Computed values

We ran DFT (r2SCAN) on the Mn-Co-Pt compound MnCo₅Pt₆ (space group P2/m, #10) and found that its Mn 3d PDOS per atom integrated over occupied states is 5.6, its band center ε_3d − EF of occupied Mn states is -2.68 eV, its Co 3d PDOS per atom integrated over occupied states is 7.6, its band center ε_3d − EF of occupied Co states is -2.80 eV, its Pt 5d PDOS per atom integrated over occupied states is 9.0 and its band center ε_5d − EF of occupied Pt states is -3.71 eV.

We ran DFT (r2SCAN) on the Sc-Mg-Rh-Pt compound ScMgRhPt (space group F4̄3m, #216) and found that its cell volume per atom is 16.0 Å³ per atom.

When Cu2FeTi3S8 (space group R-3m) is calculated with DFT (r2SCAN), the Cu 3d PDOS at EF (states/eV/Cu atom) is 0.084, the Fe 3d PDOS at EF (states/eV/Fe atom) is 1.66, the Ti 3d PDOS at EF (states/eV/Ti atom) is 0.95 and the S 3p PDOS at EF (states/eV/S atom) is 0.086.

We ran DFT (r2SCAN) on CsCl-type RhHf and found that its plasma energy ħω_p is 7.14 eV, its √⟨v_F²⟩ is 6.22 ×10⁵ m/s and its product of electrical resistivity ρ and carrier mean free path λ is 6.24 ×10⁻¹⁶ Ω m².

When the Y-Ru-In compound Y₅Ru₂In (space group I4/mcm, #140) is calculated with DFT (r2SCAN), the theoretical band gap Eg is 0.00 eV.

We ran DFT (r2SCAN) on the Zr-Fe-Ir compound ZrFe₄Ir (space group F4̄3m, #216) and found that its formation energy from the elements is -0.23 eV/atom.

When lithium oxide (Li₂O₂) (space group Immm, #71) is calculated with DFT (r2SCAN), the electron effective mass is 0.77 m₀.

When HfTiSnO6 (space group P42nm) is calculated with DFT (r2SCAN), the modulus of rigidity is 107 GPa, the Young's modulus (Y) is 276 GPa, the Poisson coefficient is 0.29, the calculated density is 6.96 g cm⁻³, the bulk modulus (K) is 219 GPa and the universal anisotropy is 1.5.

We ran DFT (r2SCAN) on the Sc-Pd-Pt compound Sc₈Pd₂Pt (space group C2/m, #12) and found that its formation energy from the elements is -0.62 eV/atom.

When rubidium cadmium bromide (Rb₄CdBr₆) (space group R3̄c, #167) is calculated with r2SCAN+rVV10, the electron effective mass is 0.46 m₀.

When the Ti-Ru-Al compound Ti₂RuAl₃ (space group P6₃/mmc, #194) is calculated with DFT (r2SCAN), the ρ × λ (worst axis) is 36.0 ×10⁻¹⁶ Ω m² and the charge-current spin polarization Pj is 20 %.

When the La-Ir-Cu-Sn compound La₂IrCu₃Sn₄ (space group P4̄m2, #115) is calculated with DFT (r2SCAN), the mean Bader charge on lanthanum atoms is 1.55 e, the mean Bader charge on iridium atoms is -1.35 e, the mean Bader charge on copper atoms is -0.40 e and the mean Bader charge on tin atoms is -0.13 e.

We ran DFT (r2SCAN) on Sr4Ag5Zn2 (space group P2/m) and found that its plasma energy ħω_p is 3.98 eV, its √⟨v_F²⟩ is 5.72 ×10⁵ m/s, its product of electrical resistivity ρ and carrier mean free path λ is 19.1 ×10⁻¹⁶ Ω m², its ωp,min is 3.63 eV, its maximum Drude plasma frequency is 4.20 eV and its ρ0λ along the best axis is 17.7 ×10⁻¹⁶ Ω m².

We ran r2SCAN+rVV10 on Tl₅PS₄F₂ (space group Amm2, #38) and found that its E above hull is 66 meV atom⁻¹, its cohesive energy of the solid is 3.36 eV/atom, its calculated density is 6.75 g cm⁻³ and its formation energy with SOC is -0.844 eV/atom.

We ran DFT (r2SCAN) on Ir₂Sr₂Ge₂B (space group C2/m, #12) and found that its CIELAB lightness is 68, its color coordinate a* is 1, its yellowness (b*) is 0.00 and its C* is 1.

When TaBa₂OS₃ (space group Immm, #71) is calculated with DFT (r2SCAN), the N(EF) including spin-orbit coupling is 0.19 per eV per atom.

We ran DFT (r2SCAN) on the Zr-Au-Sn compound ZrAuSn₂ (space group P4/mmm, #123) and found that its Vzz(Zr) is -0.21 ×10²¹ V/m², its (Vxx − Vyy)/Vzz at the Zr site is 0.00, its magnitude of CQ(Zr) is 0.873 MHz, its highest-frequency Zr NQR line is 0.262 MHz, its Vzz(Sn) is 22.3 ×10²¹ V/m² and its (Vxx − Vyy)/Vzz at the Sn site is 0.02.

When potassium americium selenide (KAmSe₂) (space group R3̄m, #166) is calculated with r2SCAN+rVV10, the N(EF) is 0.63 per eV per atom.

We ran DFT (r2SCAN) on magnesium cobalt carbide (Mg₂Co₆C) (space group Fm3̄m, #225) and found that its mean Bader charge on magnesium atoms is 1.58 e, its mean Bader charge on cobalt atoms is -0.32 e and its mean Bader charge on carbon atoms is -1.25 e.

When the Sc-Ni-Rh-In compound ScNiRhIn (space group F4̄3m, #216) is calculated with DFT (r2SCAN), the imaginary part of the interband dielectric function at 3 eV is 14 and the imaginary part of the interband dielectric function at 5 eV is 7.8.

When silver copper manganese oxide (Ag₂CuMnO₄) (space group P2/m, #10) is calculated with r2SCAN+U, the cell volume per atom is 11.9 Å³ per atom.

When the Ag-Al-Sn compound Ag₈AlSn₂ (space group P1̄, #2) is calculated with DFT (r2SCAN), the formation energy from the elements is 0.04 eV/atom.

We ran DFT (r2SCAN) on the Y-Ni-Bi compound YNiBi₂ (space group P4/nmm, #129) and found that its cell volume per atom is 24.1 Å³ per atom.

We ran DFT (r2SCAN) on actinium silver oxide (Ac₂AgO₄) (space group I4/mmm, #139) and found that its volume-normalized absorption cross section of a small nanosphere in water (400–700 nm) is 4.7 μm²/μm³ and its volume-normalized absorption cross section of a small nanosphere in water (700–1350 nm) is 26 μm²/μm³.

We ran DFT (r2SCAN) on Mg₃PdO₈B₂ (space group C2/m, #12) and found that its electron effective mass for density of states calculations is 18 m₀, its effective density of states in the conduction band at 300 K is 1.9e+21 cm⁻³, its E_CB2 − E_CB1 is 0.20 eV, its mh is 1.8 m₀, its mdh* is 1.9 m₀ and its effective density of states in the valence band at 300 K is 6.6e+19 cm⁻³.

We ran DFT (r2SCAN) on the La-Pt-In compound LaPt₂In₃ (space group P6/mmm, #191) and found that its mean Bader charge on lanthanum atoms is 1.58 e, its mean Bader charge on platinum atoms is -1.15 e and its mean Bader charge on indium atoms is 0.24 e.

We ran r2SCAN+rVV10 on SbTe₅ (space group P2/m, #10) and found that its calculated density is 6.64 g cm⁻³.

When Ba2ScGaTe5 (space group Cmc21) is calculated with r2SCAN+rVV10 shifted to the HSE06 gap, the theoretical onset energy in excess of the band gap Eg is 0.10 eV, the direct optical absorption onset E_onset at 10 μm⁻¹ is 2.53 eV, the direct absorption coefficient at 589 nm is 6.5 per μm and the ideal PCE at 0.5 μm absorber thickness (direct transitions only) is 28.9 %.

We ran hybrid DFT (HSE06) on Rb₂CaC₂O₆ (space group R3̄m, #166) and found that its theoretical Eg^dir is 6.38 eV and its theoretical E_gap with SO coupling is 6.38 eV.

We ran r2SCAN+rVV10 on Li2(NH3)8Te2 (space group P-1) and found that its average atomic basin volume of lithium from Bader analysis is 3.2 Å3, its average atomic basin volume of nitrogen from Bader analysis is 19.2 Å3, its average atomic basin volume of hydrogen from Bader analysis is 4.2 Å3 and its average atomic basin volume of tellurium from Bader analysis is 47.7 Å3.

We ran r2SCAN shifted to the HSE06 gap on inverse spinel SnZn₂O₄ (space group Imma, #74) and found that its n(0) is 1.93, its ion-clamped dielectric constant is 3.72, its refractive index at a wavelength of 589 nm is 1.97, its long-wavelength refractive-index anisotropy is 0.036, its 589 nm birefringence is 0.036 and its Abbe number is 30. In the lab, SnZn2O4 (Fd-3m) shows a refractive index of 2 and an electronic permittivity of 4.06 (film, optical reflectance).

We ran DFT (r2SCAN) on palladium silver silicide (Pd₈AgSi₂) (space group Immm, #71) and found that its Vzz(Ag) is -0.96 ×10²¹ V/m², its (Vxx − Vyy)/Vzz at the Ag site is 0.57, its Vzz(Si) is 1.89 ×10²¹ V/m² and its (Vxx − Vyy)/Vzz at the Si site is 0.83.